DFT results

monoclinic ordered CdSe0.25Te0.75 (Pm), -1.5% biaxial strain in the (001) plane, other dimensions held by r2SCAN -> calculated minimum direct energy gap 0.985 eV
tetragonal SnGa2MgN4 (I-42m) by evGW0@r2SCAN -> calculated minimum direct energy gap 2.573 eV
rhombohedral Ga2Y2ScN5 (R3m), on the lattice of ScIn2Ga2N5 by LDA -> calculated minimum direct energy gap 1.838 eV
BaLaZnNbO6 (P1) by MGGAC -> calculated minimum direct energy gap 3.801 eV
tetragonal HgTl2SiSe4 (I-42m) by LDA -> calculated minimum direct energy gap 0.448 eV
ε-In2S3, +0.5% biaxial strain in the (10-10) plane by r2SCAN+D4 -> calculated minimum direct energy gap 1.254 eV; vs experimental value: unstrained In2S3 (β, I41/amd): smallest direct gap = 2.03 eV (300 K, optical)
rutile SnO2 (P42/mnm), +1.5% biaxial strain in the (100) plane, other dimensions held by ωB97X -> calculated minimum direct energy gap 7.391 eV; vs experimental value: unstrained SnO2 (P42/mnm): band gap = 3.6 eV (300 K, optical)
orthorhombic LaSe2 (Immm), +0.75% biaxial strain in the (010) plane by optB88-vdW -> calculated minimum direct energy gap 1.004 eV
orthorhombic Ga3InNP2As (Pmm2), -1.5% biaxial strain in the (001) plane by evGW0@r2SCAN -> calculated minimum direct energy gap 0.659 eV
KTlO2 (R3m) by DD-RSH-CAM -> calculated minimum direct energy gap 2.977 eV
Cd4BeS5 (I-4m2) by CAM-B3LYP -> calculated minimum direct energy gap 5.030 eV
AuSiAs (R3m), +3% uniaxial strain along [11-20] by WC -> calculated minimum direct energy gap 1.098 eV